compound; symmetry; system; theory; remark; result; lab value
ScInN2; Pmmm; neutral N vacancy (next to 2 In and 4 Sc), 24-atom supercell, referenced to the pure elements; DFT (LDA); doubtful: it includes the strain energy of another functional's geometry; ΔEf 3.16 eV; -
orthorhombic MoO3; -; As replacing Mo, dopant: As, 25%; DFT-HSE06; -; "theoretical width of the largest electronic gap close to EF 1.832 eV; theoretical electronic gap between occupied and empty levels 1.832 eV; net spin magnetisation per cell 1 Bohr magnetons; largest atomic spin magnetic moment 0.670 Bohr magnetons"; undoped MoO3 (orthorhombic layered, Pnma): band gap = 3.0 eV
Zn2Sn2P2BiSb; P1; -; PET-MAD-S 1.6 (machine-learned potential); -; formation energy -0.12 eV/atom; -
RuI3; P6_3/mcm; neutral O in an interstitial position, supercell size: 24 atoms; HSE03; doubtful: the cells may differ in a second way, such as a distortion that only some of them made, so their differences needn't come from the stated change; density of states within about 0.4 eV of the Fermi energy 0.166 states/eV per atom; -
Y5Ge3; P63/mcm; Si substituting for Ge, 1 in 12; DFT-PBEsol; -; density of states within about 0.4 eV of the Fermi energy 0.648 states/eV per atom; -
(010) HgZn2SSe2 surface; Imm2; slab thickness = 6.1 Å; HISS; -; theoretical energy band gap 2.40 eV; -
(001) Lu2TiO5 surface; Cmcm; slab thickness = 5.1 Å; HSE03; doubtful: it includes the strain energy of another functional's geometry; E_surf 1.50 J/m^2; -
RuCo2Ni2; C2/m; -; DFT-PBEsol; -; magnetization M 0.80 Bohr magnetons per atom; -
(010) Ba3LaO4 surface; Pmn2_1; slab thickness = 7.6 Å; DFT-r2SCAN; -; "avg. NN distance rNN 2.413 angstrom; height difference between the highest and lowest nuclei in the film 5.329 angstrom; closest atom–atom distance 2.257 angstrom"; -
Nb3W4; R-3m; -; WC; -; density of states within about 0.2 eV of the Fermi energy 0.539 states/eV per atom; -
Pd2Cu3; C2/m; -; DFT-r2SCAN; -; "cell parameter a 8.234 angstrom; b 3.748 angstrom; length of lattice vector c 5.833 angstrom"; -
SrCa5Mg4; P4/mmm; -; DFT-PBEsol; -; formation energy -0.06 eV/atom; -